How well do first-principles methods describe double perovskite Cs2NaFeCl6 (Fm-3m)?

### Lattice constant a
| source | value | notes |
|---|---|---|
| lab | 10.34 Å | 295 K, powder X-ray diffraction |
| lab | 10.278 Å | 30 K, neutron powder diffraction |
| lab | 10.34 Å | 300 K, diffraction |
| BLYP | 10.73 Å | calculated |
| optB86b-vdW | 10.29 Å | calculated |
| PBE0 | 10.44 Å | calculated |
| r²SCAN+rVV10 | 10.26 Å | calculated |
| revTPSS | 10.42 Å | calculated |
| DFT (r2SCAN) | 10.36 Å | calculated |
| r²SCAN+U+rVV10 | 10.27 Å | calculated |
| DFT (PBE) | 10.52 Å | calculated |
| RPBE | 10.86 Å | calculated |
| MS2 | 10.36 Å | calculated |
| DFT-LDA | 10.02 Å | calculated |
| DFT (PBEsol) | 10.26 Å | calculated |
| BEEF-vdW | 10.62 Å | calculated |
| hybrid DFT (HSE06) | 10.45 Å | calculated |

### Band gap
| source | value | notes |
|---|---|---|
| lab | 2.48 eV | cubic ordered double perovskite, single crystal, 90 K, optical absorption |
| lab | 2.07 eV | - |
| lab | 2.1 eV | optical gap, roughly, at room temperature, by optical absorption and photoluminescence, on a single crystal |
| DFT (r2SCAN) | 1.68 eV | calculated |
| BEEF-vdW | 1.02 eV | calculated |
| optB88-vdW | 0.77 eV | calculated |
| hybrid DFT (HSE06) | 3.11 eV | calculated |
| revPBE | 1.01 eV | calculated |
| PBE+U | 1.81 eV | calculated |
| DFT-LDA | 0.40 eV | calculated |
| PBEsol with ACBN0's U's, on the r²SCAN+U+rVV10 structure | 2.31 eV | calculated |
| AM05 | 0.73 eV | calculated |
| r²SCAN0 | 4.38 eV | calculated |
| DFT (PBEsol) | 0.70 eV | calculated |
| DFT (PBE) | 0.86 eV | calculated |
| PBE0 | 3.91 eV | calculated |
| GLLB-SC, on the r²SCAN+U+rVV10 structure | 4.00 eV | calculated |

### Volume
| source | value | notes |
|---|---|---|
| lab | 27.64 Å³/atom | 300 K, diffraction |
| PBE0 | 28.43 Å³/atom | calculated |
| hybrid DFT (HSE06) | 28.51 Å³/atom | calculated |
| vdW-DF2 | 29.35 Å³/atom | calculated |
| DFT-LDA | 25.13 Å³/atom | calculated |
| DFT (r2SCAN) | 27.83 Å³/atom | calculated |
| rev-vdW-DF2 | 27.34 Å³/atom | calculated |
| DFT (PBE) | 29.13 Å³/atom | calculated |
| DFT (PBEsol) | 27 Å³/atom | calculated |
| BLYP | 30.87 Å³/atom | calculated |
| r²SCAN0 | 27.7 Å³/atom | calculated |
| LAK | 27.53 Å³/atom | calculated |
| PBE+U | 29.27 Å³/atom | calculated |
| r²SCAN+D4 | 27.45 Å³/atom | calculated |
| HSE06+D3 | 26.85 Å³/atom | calculated |